Crystal & Symmetry & Theory & Result & lab value \\
\hline
Ca3IrO6 & P21/c & r2SCAN & avg. spin mag. moment per Ir (own + induced) 2.87 Bohr magnetons & - \\
Er3Pt & Pnma & r2SCAN & mean net atomic charge of Er from Bader analysis 0.93 e; mean net atomic charge of Pt from Bader analysis -2.80 e & - \\
LaAg(SO4)2 & P-1 & r2SCAN & density of states effective mass for electrons 48 m₀; effective density of states in the conduction band at 300 K 8.4e+21 per cm³; E_CB2 − E_CB1 0.00 eV; m_h* 19 m₀; density of states effective mass of holes 16 m₀; effective density of states for holes at T = 300 K 1.6e+21 per cm³ & - \\
C13H15NO4 & P-1 & r²SCAN+rVV10 & n(C 2p) per atom summed over filled states 2.7; DOS-weighted average of E − E_VBM over occupied C 2p states -5.34 eV; n(H 1s) per atom summed over filled states 0.7; DOS-weighted average of E − E_VBM over occupied H 1s states -5.51 eV; n(O 2p) per atom summed over filled states 4.3; DOS-weighted average of E − E_VBM over occupied O 2p states -4.62 eV & - \\
WFe5Pt6 & Cmmm & r2SCAN & Fermi-level density of states g(E_F) in the presence of SOC 0.53 per eV per atom; atomisation energy per atom including spin-orbit effects 5.41 eV/atom & - \\
Th3Tl5 & Cmcm & r2SCAN & elastic constant C11 116 GPa; elastic constant C12 59.2 GPa; elastic constant C13 53.7 GPa; elastic constant C22 114 GPa; elastic constant C23 54.6 GPa; elastic constant C33 123 GPa & - \\
UNp4S10 & I4/m & r2SCAN & magnetization M 0.93 Bohr magnetons per atom & - \\
YZr2P3 & Immm & r2SCAN & Im ε_inter at ħω = 0.5 eV 29; Im ε_inter at ħω = 0.75 eV 27; Im ε_inter at ħω = 1 eV 11; Im ε_inter at ħω = 1.25 eV 7.2; Im ε_inter at ħω = 1.5 eV 6.3; Im ε_inter at ħω = 2 eV 6.8 & - \\
Cs2Mn3PuF12 & C2/m & r²SCAN+U & mean net atomic charge of Cs from Bader analysis 0.95 e; mean net atomic charge of Mn from Bader analysis 1.76 e; mean net atomic charge of Pu from Bader analysis 2.47 e; mean net atomic charge of F from Bader analysis -0.80 e & - \\
NbNiCuIn & F-43m & r2SCAN & CIELAB lightness L* 76; a* value -3; CIELAB b* (+ yellow, − blue) 3; metric chroma C*_ab 4 & - \\
YCuSi & I41md & r2SCAN & volume per atom 18.8 A^3/atom & YCuSi (P63/mmc): volume 18.49 Å³/atom (diffraction) \\
SrGa4S7 & Pmn21 & r2SCAN & CBM effective mass 0.56 m₀ & - \\